[r²SCAN] hexagonal Li3P: rigidity modulus = 36.2 GPa, E = 84.0 GPa, Poisson ratio = 0.16, mass density = 1.47 g/cm^3, bulk modulus under hydrostatic loading = 41.1 GPa, universal elastic anisotropy index = 0.43 [experiment: density = 1.43 g/cm³ (hexagonal), bulk modulus = 30 GPa (hexagonal Na3As-type, powder, 300 K, XRD pressure-volume data)]
[r²SCAN] K7BaY2B15O30 (R32): rigidity modulus = 12.1 GPa, E = 33.9 GPa, Poisson ratio = 0.40, mass density = 2.64 g/cm^3, bulk modulus under hydrostatic loading = 54.3 GPa, universal elastic anisotropy index = 45
[r²SCAN] SrMnN2 (P21/c): rigidity modulus = 27.6 GPa, E = 75.2 GPa, Poisson ratio = 0.36, mass density = 4.91 g/cm^3, bulk modulus under hydrostatic loading = 89.6 GPa, universal elastic anisotropy index = 1.7
[r2SCAN+rVV10] Rb2KAlAs2 (Ibam): rigidity modulus = 12.0 GPa, E = 29.9 GPa, Poisson ratio = 0.25, mass density = 3.35 g/cm^3, bulk modulus under hydrostatic loading = 18.9 GPa, universal elastic anisotropy index = 0.50
[r2SCAN+rVV10] Ag2AuSnTe4 (I-42m): rigidity modulus = 10.5 GPa, E = 29.6 GPa, Poisson ratio = 0.40, mass density = 6.80 g/cm^3, bulk modulus under hydrostatic loading = 50.6 GPa, universal elastic anisotropy index = 1.3
[r2SCAN+rVV10] InSn2Bi (Pmmn): rigidity modulus = 24.6 GPa, E = 64.0 GPa, Poisson ratio = 0.30, mass density = 8.28 g/cm^3, bulk modulus under hydrostatic loading = 53.9 GPa, universal elastic anisotropy index = 1.7
[r²SCAN] Ca3Ru2Zn9 (Immm): rigidity modulus = 31.4 GPa, E = 81.3 GPa, Poisson ratio = 0.29, mass density = 6.04 g/cm^3, bulk modulus under hydrostatic loading = 64.0 GPa, universal elastic anisotropy index = 0.89
[r²SCAN] BaCu2Ga (P63/mmc): rigidity modulus = 21.9 GPa, E = 58.0 GPa, Poisson ratio = 0.33, mass density = 6.18 g/cm^3, bulk modulus under hydrostatic loading = 54.4 GPa, universal elastic anisotropy index = 4.5
[r²SCAN] L10 FePt: rigidity modulus = 88.6 GPa, E = 234 GPa, Poisson ratio = 0.32, mass density = 15 g/cm^3, bulk modulus under hydrostatic loading = 218 GPa, universal elastic anisotropy index = 0.84 [experiment: FePt (L1_0 tetragonal, P4/mmm): bulk modulus = 231 GPa (300 K, high-pressure synchrotron powder XRD); FePt (tetraferroplatinum, tetragonal, P4/mmm): density = 15.16 g/cm³]
[r2SCAN+U] La2CoSnO6 (C2/m): rigidity modulus = 56.3 GPa, E = 150 GPa, Poisson ratio = 0.33, mass density = 6.99 g/cm^3, bulk modulus under hydrostatic loading = 147 GPa, universal elastic anisotropy index = 0.41
[r²SCAN] Ca2Rh4GeSb3 (P-4m2): rigidity modulus = 34.3 GPa, E = 93.3 GPa, Poisson ratio = 0.36, mass density = 7.60 g/cm^3, bulk modulus under hydrostatic loading = 112 GPa, universal elastic anisotropy index = 0.11
[r²SCAN] Y2CuZn7 (P-4m2): rigidity modulus = 22.9 GPa, E = 63.2 GPa, Poisson ratio = 0.38, mass density = 6.66 g/cm^3, bulk modulus under hydrostatic loading = 88.1 GPa, universal elastic anisotropy index = 2.2